First-principles data

Crystal  Space group  System  Theory  Remark  Result  experiment
WC-type tantalum(IV) carbide  -  -  DFT (r2SCAN)  -  magnetization M 0.33 μ_B/atom  -
Li2Sr3B26  Cmmm  compare: mixture  DFT (LDA)  -  calculated LDA band gap 0.10 eV  -
Nb2CSe2  P-3m1, #164  -  DFT (r2SCAN)  -  V/N 18.0 Å3/atom  -
ScWN3  R3c  -  hybrid DFT (HSE06)  -  calculated min. direct gap 2.50 eV; calculated band-gap energy (incl. SOC) 2.33 eV  -
V8O15  P-1, #2  -  DFT (r2SCAN)  -  calculated energy band gap 0.00 eV  -
NbRh5  Cmmm, #65  -  DFT (r2SCAN)  -  magnetization M 0.00 μ_B/atom  -
ordered Ga0.5Al0.5AsO4 (10-11)  P-31m, #162  -  HSE06, with the vacuum from r²SCAN+rVV10  -  hybrid-functional (HSE06) electron affinity at the most stable facet 5.61 eV  -
CuAl3TeS4  C2, #5  -  hybrid DFT (HSE06)  -  calculated min. direct gap 2.58 eV; calculated band-gap energy (incl. SOC) 2.47 eV  -
K2(SH)(SeH)  Pm, #6  -  hybrid DFT (HSE06)  -  calculated energy band gap 4.11 eV  -
pyrochlore Y2Ge2O7  Fd-3m  -  r²SCAN, harmonic  -  lowest Γ-point optical phonon frequency (r2SCAN, negative if imaginary) 84 cm⁻¹; frequency of the top phonon branch at Γ at the r2SCAN level, ignoring LO-TO splitting 753 cm⁻¹; lowest cell-doubling phonon frequency (r2SCAN, negative if imaginary) 86 cm⁻¹; r²SCAN minimum phonon frequency (negative if imaginary, otherwise set to 0) 0 cm⁻¹; highest phonon frequency calculated with r2SCAN 777 cm⁻¹; first moment of the normalized r2SCAN phonon density of states 388 cm⁻¹  -
YHfPt6 (0001)  R-3m, #166  -  DFT (r2SCAN)  -  E_surf 1.67 J/m²  -
Zn16TcP7N24  Pm, #6  -  r²SCANh  -  V/N 10.6 Å3/atom  -
Sr2Hf3N5  P2_1/m, #11  -  DFT (r2SCAN)  -  V/N 13.8 Å3/atom  -
VAs  P63/mmc  -  DFT-PBEsol  -  calculated energy band gap 0.00 eV  VAs (Pnma): band gap = 0 eV (metallic, no gap)
Zn4AsS2Cl  I-4, #82  -  hybrid DFT (HSE06)  -  V/N 21.8 Å3/atom  -
ordered BeHf0.5Zr0.5Te  Amm2, #38  -  r²SCAN+rVV10  -  bulk modulus B 52 GPa  -
MgAs2  I4_122, #98  -  DFT (r2SCAN)  -  magnetization M 0.00 μ_B/atom  -
Ni3Ga3Ge2 (11-20)  R-3m, #166  nonmagnetic calculation  DFT (r2SCAN)  -  workfunction 4.75 eV  -
Sr2LaIn5As6  P3m1, #156  -  r²SCAN+rVV10  -  magnetization M 0.00 μ_B/atom  -
Y2NS (10-14)  R-3m, #166  -  DFT (r2SCAN)  -  workfunction 2.03 eV  -
BaY2MgAl2Hf2O12  I-42d  -  HSEsol  -  calculated min. direct gap 6.01 eV; ρ 6.21 g cm⁻³; energy above the lowest-energy combination of other phases 91 meV/atom  -
Lu16O23  P1  (3-11) surface  DFT (r2SCAN)  may be polar  E_surf 1.12 J/m²  -
diiron trioxide (Fe2O3)  C2/m, #12  -  hybrid DFT (HSE06)  -  V/N 13.8 Å3/atom  Fe2O3 (R-3c): volume = 10.06 Å³/atom (diffraction)
Ag15MgCd8AlGe7Se32  P1  (10-1) surface  DFT (r2SCAN)  -  E_surf 0.36 J/m²  -